Simulation summary

* β-manganese monoboride: HSE06+D3 lattice constant a 5.769 Å, lattice constant b 2.920 Å, lattice constant c 4.231 Å; vs lab value: a = 5.563, b = 2.977, c = 4.147 Å (300 K, diffraction, on the paper's own axes)
* pentaniobium trisilicide (Nb₅Si₃) (I4/mcm): rev-vdW-DF2 lattice constant a 6.583 Å, lattice constant c 11.876 Å; vs lab value: a = 6.57 Å (α, tetragonal)
* InBr3 (C2/m): r2SCAN lattice constant a 6.816 Å, lattice constant b 11.798 Å, lattice constant c 6.942 Å, cell angle β 108.43 degrees; vs lab value: a = 6.646, b = 11.641, c = 6.633 Å (diffraction, on the paper's own axes)
* A15 V3Ga (Pm-3n): vdW-DF2 lattice constant a 4.866 Å; vs lab value: a = 4.816 Å (A15)
* rubidium tetrachlorocuprate (Rb₂CuCl₄) (Cmce): optB88-vdW lattice constant a 15.714 Å, lattice constant b 7.070 Å, lattice constant c 7.071 Å; vs lab value: a = 15.534, b = 7.197, c = 7.187 Å (diffraction, on the paper's own axes)
* B2 nitinol: revPBE lattice constant a 3.030 Å; vs lab value: a = 3.01 Å (CsCl type)
* alpha-copper(I) thiocyanate: rVV10 lattice constant a 6.646 Å, lattice constant b 11.093 Å, lattice constant c 7.214 Å; vs lab value: a = 6.662, b = 10.994, c = 7.224 Å (diffraction, on the paper's own axes)
* Sr2ZnSn2OS6 (P-421m): PBE lattice constant a 9.779 Å, lattice constant c 6.411 Å; vs lab value: a = 9.664, c = 6.33 Å (tetragonal)
* tetragonal bismuth oxybromide: optB86b-vdW lattice constant a 3.940 Å, lattice constant c 8.178 Å; vs lab value: a = 3.923, c = 8.105 Å (tetragonal)
* CaTiSiO5 (C2/c): rev-vdW-DF2 lattice constant a 6.578 Å, lattice constant b 8.728 Å, lattice constant c 7.049 Å, cell angle β 113.75 degrees
* BaO₈SeV₂ (Pnma): optB88-vdW lattice constant a 13.919 Å, lattice constant b 5.412 Å, lattice constant c 9.004 Å; vs lab value: a = 13.929, b = 5.379, c = 8.985 Å (296 K, diffraction, on the paper's own axes)
* SrGa2S4 (Fddd): MS2 lattice constant a 12.253 Å, lattice constant b 20.536 Å, lattice constant c 20.995 Å; vs lab value: a = 12.222, b = 20.501, c = 20.843 Å (orthorhombic layered, single crystal, 293 K, Fddd setting, single-crystal XRD, on the paper's own axes)
* spinel CdS₄Tm₂: r²SCANh lattice constant a 11.102 Å; vs lab value: a = 11.085 Å (experimental value from ICSD)
* Cs2AgBiCl6 double perovskite (Fm-3m): r²SCANh lattice constant a 10.812 Å; vs lab value: a = 10.793 Å (cubic double perovskite, single crystal, 298 K, single-crystal X-ray diffraction)
* mixed-valence perovskite AuCsI₃: rVV10 lattice constant a 8.321 Å, lattice constant c 12.061 Å; vs lab value: a = 8.284, c = 12.092 Å (297 K, diffraction)
* antifluorite lithium sulfide: rVV10 lattice constant a 5.695 Å; vs lab value: a = 5.719 Å (fluorite)
* γ-germanium nitride (Fd-3m): rev-vdW-DF2 lattice constant a 8.277 Å; vs lab value: a = 8.213 Å (γ, spinel)
* B1 gadolinium arsenide: r²SCAN+D4 lattice constant a 5.868 Å; vs lab value: a = 5.86 Å
* alpha-scandium: B3LYP lattice constant a 3.298 Å, lattice constant c 5.332 Å; vs lab value: a = 3.31, c = 5.28 Å (hexagonal)
* t-tellurium: revPBE+D3 lattice constant a 4.237 Å, lattice constant c 5.972 Å; vs lab value: a = 4.46, c = 5.95 Å (trigonal)
* neodymium tetraboride (NdB₄) (P4/mbm): r²SCAN0 lattice constant a 7.219 Å, lattice constant c 4.109 Å; vs lab value: a = 7.219, c = 4.102 Å (tetragonal)
* Pb₃Zr₅ (P6₃/mcm): r²SCAN+rVV10 lattice constant a 8.596 Å, lattice constant c 5.838 Å; vs lab value: a = 8.529, c = 5.852 Å (diffraction)
* tetragonal sodium thiophosphate (P-42₁c): OFR2 lattice constant a 6.862 Å, lattice constant c 7.013 Å; vs lab value: a = 6.959, c = 7.083 Å (300 K, diffraction)
* m-gallium telluride: PBE+D3 lattice constant a 17.157 Å, lattice constant b 4.102 Å, lattice constant c 10.368 Å, cell angle β 102.96 degrees; vs lab value: a = 17.404, b = 4.077, c = 10.456 Å (on the paper's own axes)